Computed values

trigonal Hg2SeTe [P3m1], (11-20) facet, 4.6 Å slab | WC | valence band maximum below the vacuum level: 5.3 eV
trigonal Sc2AlN3 [P-3m1], (10-10) facet, 10.8 Å slab | GGA-PBE | nearest-neighbor distance averaged over all atoms: 2.037 angstrom | distance between the top and bottom atomic planes of the slab: 9.479 angstrom | shortest interatomic contact: 1.891 angstrom
monoclinic BiSbSeTe2 [Pm], As at the Te position (site 4 of 4), 12.5% As doping | r2SCAN+D4 | theoretical width of the largest electronic gap close to E_F: 0.252 eV | theoretical HOMO-LUMO gap: 0.000 eV
tetragonal Sr2TiRuO6 [P4/mmm] | r²SCAN | a-axis lattice constant: 5.572 angstrom | lattice constant c: 3.867 angstrom
rhombohedral InGaSc2O6 [R3] | GGA-PBE (remark: doubtful) | m_h* (harmonic average over directions): 1.524 mₑ
Sn2CuO3 [P4/nmm], sheet, 2 layers | rev-vdW-DF2 | density of states within about 0.2 eV of the Fermi energy: 0.207 states/eV per atom
rhombohedral Hf3Zr3N8 [R-3m] | PW91 (remark: doubtful: it includes the strain energy of another functional's geometry) | mixing enthalpy with respect to Fd-3m Hf3N4 and Fd-3m Zr3N4: -8.157 meV per atom
monoclinic Hf2GeSiO8 [C2/m] | LDA | m_h* (harmonic average over directions): 1.676 mₑ
triclinic Na3AgGe2S6 [P1] | GGA-PBE (remark: doubtful) | m_h* (harmonic average over directions): 1.658 mₑ
MgAg2La, (110)-oriented slab, thickness t ≈ 10 Å (ordered-cell indices), Y substitution at the outermost La sites | GGA-PBEsol | nearest-neighbor distance averaged over all atoms: 2.904 angstrom | vertical height h between the lowest and highest atoms: 7.463 angstrom | first-neighbor distance from a substitutional site to the film's host atoms: 2.897 angstrom
CoPdNi6Ge4Si4 [Cm] | GGA-PBE | atomic volume: 13 Å³/atom
wurtzite CdTe [P63mc], (10-10) surface, 12.1 Å film | HSE06@PBE | theoretical VBM–CBM gap: 1.8 eV [experimental value: CdTe (P63mc): band gap = 1.47 eV (film, UV-Vis absorption)]